DFT results

Al3 Ca3 Ir1 Si2 [P-62m, hexagonal] | rVV10 | atomic volume: 20.1 Å³ per atom
Mg2ZnS2Se [Cmc21] | PET-MAD-S 1.6+D3(BJ) (machine-learned potential) | atomic volume: 22.4 Å³ per atom
Pb5 S5 Se1 Sn1 [Pm, monoclinic] | r2SCAN | atomic volume: 27.0 Å³ per atom
Mg4 Sr1 [I4/m, tetragonal] | r2SCAN | atomic volume: 28.0 Å³ per atom; vs measured: Mg4 Sr1 (P63/mmc): volume = 30.15 Å³/atom (diffraction)